Simulation summary

At the LDA+SOC level, trigonal ordered AlAs<sub>0.5</sub>Sb<sub>0.5</sub> (P3m1) ((0001) plane strained biaxially by +0.5%) shows a mean atomic volume of 25.7 Å³/atom.
According to GGA-PBEsol, orthorhombic ordered GaP<sub>0.2</sub>As<sub>0.6</sub>Sb<sub>0.2</sub> (Imm2) has a mean atomic volume of 23.2 Å³/atom.
According to r²SCAN, hexagonal LaRu<sub>3</sub>B<sub>2</sub> (P6/mmm) has a mean atomic volume of 13.6 Å³/atom. In experiments on LaRu3B2 (P6/mmm), the volume is 13.63 Å³/atom (diffraction).
At the N12 level, Ta2NbCN2 (Imm2) shows a mean atomic volume of 11.3 Å³/atom.
According to r²SCAN, trigonal MgCd<sub>5</sub>S<sub>2</sub>Te<sub>4</sub> (P3m1) (under 1.5 GPa) has a mean atomic volume of 30.5 Å³/atom.
According to DFT-LDA, hexagonal Zr<sub>2</sub>Se (P6<sub>3</sub>/mmc) ((11-20) plane strained biaxially by +0.5%) has a mean atomic volume of 20.9 Å³/atom. In the lab, unstrained Zr2Se (Pnnm) shows a volume of 19.98 Å³/atom (diffraction).
According to Stillinger-Weber (force field), HgCdS2 (Cm) has a mean atomic volume of 25.0 Å³/atom.
At the MACE-MPA-0 (machine-learned potential) level, tetragonal ordered LiGa<sub>0.5</sub>Al<sub>0.5</sub>Se<sub>2</sub> (I-42m) shows a mean atomic volume of 23.6 Å³/atom.
At the GGA-PBEsol level, Ca2BrCl7 (P1) shows a mean atomic volume of 26.6 Å³/atom.
According to r²SCAN+rVV10, TiNbAu (P4/nmm) (+2.4% uniaxial strain along [100]) has a mean atomic volume of 17.2 Å³/atom.
According to HSE06+D3(BJ), rhombohedral ordered TlGaSe<sub>1.5</sub>Te<sub>0.5</sub> (R3m) ((0001) plane strained biaxially by +2.4%) has a mean atomic volume of 28.4 Å³/atom.
According to PET-OMAD-S (machine-learned potential), rhombohedral BaRh<sub>2</sub>Ga (R-3m) has a mean atomic volume of 22.7 Å³/atom.
According to HSE12, tetragonal Pt<sub>5</sub>Ag (P4/mmm) has a mean atomic volume of 15.4 Å³/atom.
At the GFN1-xTB (tight binding) level, rhombohedral In<sub>5</sub>N<sub>4</sub>P (R3m) (under 5 GPa) shows a mean atomic volume of 17.9 Å³/atom.
According to MS-PBEl, tetragonal MgLu<sub>2</sub>SiO<sub>6</sub> (I4/m) has a mean atomic volume of 10.1 Å³/atom.
According to SOGGA, rhombohedral Mg<sub>2</sub>ZnBe<sub>3</sub>As<sub>3</sub>H<sub>3</sub> (R3) has a mean atomic volume of 12.5 Å³/atom.
According to GGA-PBEsol, Ta4Nb2C5N (Cm) has a mean atomic volume of 11.2 Å³/atom.
According to r²SCAN, trigonal MgZn<sub>2</sub>Se<sub>2</sub>Te (P3m1) has a mean atomic volume of 25.9 Å³/atom.
At the HSE level, rhombohedral Ir<sub>2</sub>Cu<sub>2</sub>Ni (R-3m) shows a mean atomic volume of 13.0 Å³/atom.
At the PET-OMat-S (machine-learned potential) level, orthorhombic ordered SrLaNa<sub>0.5</sub>Li<sub>0.5</sub>SSe<sub>2</sub> (Amm2) shows a mean atomic volume of 27.1 Å³/atom.
According to GGA-PBEsol, Heusler NbRu<sub>2</sub>Al has a mean atomic volume of 14.4 Å³/atom. Experiment gives it a volume of 14.43 Å³/atom (diffraction).
According to DFT-LDA, tetragonal ordered Sn<sub>0.375</sub>Si<sub>0.625</sub> (I-42m) has a mean atomic volume of 24.8 Å³/atom.
At the PET-OMat-S (machine-learned potential) level, NiAs-type PtSn (P63/mmc) shows a mean atomic volume of 20.8 Å³/atom. In the lab, it shows a volume of 19.81 Å³/atom (diffraction).
According to B3LYP, orthorhombic ZnGeP<sub>2</sub> (C222) has a mean atomic volume of 20.9 Å³/atom. Experiment gives ZnGeP2 (I-42d) a volume of 20.05 Å³/atom (diffraction).
According to Tersoff (force field), 4H-Ge (under uniaxial strain of -2.4% in the [11-20] direction) has a mean atomic volume of 22.3 Å³/atom. In the lab, unstrained Ge (Fd-3m) shows a volume of 22.63 Å³/atom (diffraction).
According to DFT-LDA, khatyrkite (Al<sub>2</sub>Cu) has a mean atomic volume of 14.0 Å³/atom. Experiment gives it a volume of 14.96 Å³/atom (diffraction).
According to AM05, BaMnGa2Ge (P4/mmm) (+1.2% biaxial strain in the (100) plane) has a mean atomic volume of 20.7 Å³/atom.
At the GGA-PBEsol level, orthorhombic ordered Mg<sub>0.25</sub>Zn<sub>0.75</sub>Te<sub>0.25</sub>S<sub>0.5</sub>Se<sub>0.25</sub> (Amm2) shows a mean atomic volume of 22.9 Å³/atom.
At the r²SCAN+SOC level, trigonal Sc<sub>2</sub>ZrN<sub>3</sub> (P-3m1) shows a mean atomic volume of 11.6 Å³/atom.
According to GFN1-xTB (tight binding), trigonal ordered NbS<sub>1.25</sub>Se<sub>0.75</sub> (P3m1) has a mean atomic volume of 16.5 Å³/atom.
According to HSE, hexagonal CuAg<sub>4</sub>In<sub>3</sub> (P-6m2) has a mean atomic volume of 20.2 Å³/atom.
At the PET-MAD-S 1.6 (machine-learned potential) level, CsRbAu2Se2 (Amm2) shows a mean atomic volume of 35.0 Å³/atom.